Task: estimate the HSE06@PBE result for double perovskite K2NaAlH6.
Answer: calculated E_g 3.49 eV

Task: estimate the PET-OMat-S (machine-learned potential) result for HfZrO4 in P21/c.
Answer: V/N 12.9 Å3/atom

Q: What does DFT (PBE) give for a (100)-oriented surface of orthorhombic TiNiSi2 in Pmn21 (5.7-Å-thick slab)?
A: The mean density of states in a window of roughly ±0.2 eV centred on E_F is 0.713 states/eV per atom.

Task: estimate the DFT (r2SCAN) result for hexagonal Ba3SrH6N2Se12 in P-6.
Answer: hole eff. mass (directional harmonic avg.) 1.016 m0

Q: What does DFT (PBE) give for a (010)-oriented surface of orthorhombic W2TiVO8 in Cmmm (3.4-Å-thick slab) (remark: doubtful)?
A: The specific surface energy is 1.08 J/m2.

Q: What does rVV10 give for hexagonal BN in P-6m2?
A: The formation energy is -1.34 eV per atom.
Measurements on BN (phase not stated) find a formation enthalpy of -59.97 kcal/mol (298 K, crystalline, fluorine bomb calorimetry).

Task: estimate the DFT (PBE) result for the Cl_O defect (site 3 of 3) in orthorhombic GeSn3O8 in Immm (1 in every 16 substituted).
Answer: substitution energy E_sub 3.38 eV

Task: estimate the SevenNet-l3i5 (machine-learned potential) result for TiMoCoAu in P4mm.
Answer: isotropic shear modulus μ (Hill approximation) 35.20 GPa, E_Hill 98.46 GPa, c11 197.5 GPa, c12 158.1 GPa, c13 149.3 GPa and c33 166.9 GPa

Task: estimate the DFT (PBEsol) result for the V_Ge[0] defect in monoclinic SiGe in C2/c (cell size N_atoms = 64).
Answer: mean outward relaxation of the nearest neighbours around the defect -0.327 Å and max. displacement of host atoms 0.372 Å

Task: estimate the DFT (PBEsol) result for Ga3B3As2N4 in Cm.
Answer: max. Γ phonon freq. (computed cell) 925.6 1/cm

Q: What does DFT (PBE) give for alpha-CsPbCl3?
A: The V/N is 37.8 Å3/atom.
When it is measured, the volume is 35.22 Å³/atom (diffraction).

Task: estimate the DFT (PBEsol) result for a (110)-oriented surface of tetragonal FeCoNi2 in P4mm (5.2-Å-thick slab).
Answer: mean density of states in a window of roughly ±0.2 eV centred on E_F 1.313 states/eV per atom, spin polarisation of the electronic states near the Fermi level -68.25 % and largest atomic spin magnetic moment 2.904 Bohr magnetons

Task: estimate the DFT (PBEsol) result for orthorhombic InTaO4 in Cmcm.
Answer: D_calc 6.738 g/cm^3, nearest-neighbor distance averaged over all atoms 1.885 Å, unit-cell parameter a 5.994 Å, b 8.854 Å, unit cell dimension c 6.683 Å and mean interatomic distance between tantalum and its 4 nearest neighbouring atoms 1.851 Å

Q: What does DFT (PBEsol) give for a (111) film of PtSn2 (about 11 Å thick, with In for the outermost Sn)?
A: The mean density of states in a window of roughly ±0.2 eV centred on E_F is 0.448 states/eV per atom.

Q: What does DFT (PBE) give for orthorhombic RuSeTe in Pmn21 (remark: doubtful)?
A: The static ε_r is 27.2.

Q: What does DFT (PBEsol) give for rhombohedral In5P4Sb in R3m?
A: The lowest ω_opt(Γ) (< 0 if imaginary) is 26.83 1/cm.

Q: What does HSEsol give for an ultrathin sheet of monoclinic CdHgCl4 in C2/m (1L)?
A: The calculated E_g is 3.96 eV.

Q: What does vdW-DF give for an ultrathin sheet of monoclinic YNbSe4 in P2/m (2L) (remark: doubtful)?
A: The mean density of states in a window of roughly ±0.2 eV centred on E_F is 0.164 states/eV per atom.

Q: What does PBEsol+D3(BJ) give for cubic Ag3SbO4 in P-43n (remark: doubtful: it includes the strain energy of another functional's geometry)?
A: The formation energy is -0.48 eV per atom.

Task: estimate the AM05 result for Co substituting for Ni in NiCu2 in Fm-3m (1 in 8) (remark: doubtful: the moment doesn't fit the electron count, so bands are partly filled on this k-mesh).
Answer: net spin magnetization integrated over the cell 0.812 Bohr magnetons and largest atomic spin magnetic moment 1.159 Bohr magnetons

Q: What does DFT-LDA give for hexagonal In2Bi in P63/mmc (remark: doubtful)?
A: The mean density of states in a window of roughly ±0.2 eV centred on E_F is 0.438 states/eV per atom.

Task: estimate the MACE-MPA-0 (machine-learned potential) result for cubic La4Sn3 in I-43d.
Answer: formation energy -0.79 eV per atom

Task: estimate the HSE06@PBE result for monoclinic Zn2GeSiN4 in Pc.
Answer: calculated E_g 3.87 eV

Task: estimate the DFT (PBEsol) result for the V_Si[0] defect (site 2 of 8) in monoclinic HfTi2TaSi8 in Pm (cell size N_atoms = 24).
Answer: mean density of states in a window of roughly ±0.4 eV centred on E_F 0.296 states/eV per atom